Computed values

Zr3Fe4Si4 (Immm) / r2SCAN meta-GGA / average Zr Bader charge 1.55 e / average Fe Bader charge -0.23 e / average Si Bader charge -0.93 e
flinkite (Mn3(AsO4)(OH)4) / r2SCAN+U / volume 10.4 Å3/atom; vs measured: volume = 10.31 Å³/atom (293 K, diffraction)
GaSnTaO6 (P-31c) / r2SCAN meta-GGA / average Ga Bader charge 2.02 e / average Sn Bader charge 2.65 e / average Ta Bader charge 3.04 e / average O Bader charge -1.29 e
LaNi2Au3 (Imm2) / HSE06 hybrid DFT / calculated electronic band gap Eg with SOC included 0.00 eV
RhIr4 (I4/m) / r2SCAN meta-GGA / DOS(EF) (with SOC) 0.97 per eV per atom / cohesive energy with SOC 6.19 eV atom⁻¹
ScMgNiRh (P4mm) / r2SCAN meta-GGA / electric field gradient (EFG) Vzz at rhodium nuclei -0.83 ×10²¹ V/m² / EFG asymmetry (Rh) 0.00
Na2TiGeS5 (Cmc21) / r2SCAN meta-GGA / calculated bandgap energy 1.39 eV
Tutton salt Rb2Co(SeO4)2·6H2O / HSE06 hybrid DFT / calculated bandgap energy 4.64 eV